| Crystal | Symmetry | experiment | Functional | Remark | Result |
|---|---|---|---|---|---|
| SnCo4MnZr2Sb2 | P3m1 | - | r²SCAN | the magnetic order is undecided | largest local moment 3.65 Bohr magnetons; volume magnetization μ_0M 0.35 T; abs(P(E_F)) 100 %; energetic preference for ferromagnetism over the lowest-lying alternative ordering 0.0 meV per magnetic atom |
| AlBO3 | C2/m | AlBO3 (R-3c): bulk modulus = 207.2 GPa (synchrotron powder XRD in a diamond anvil cell at room temperature) | r²SCAN | - | K_0 256 GPa |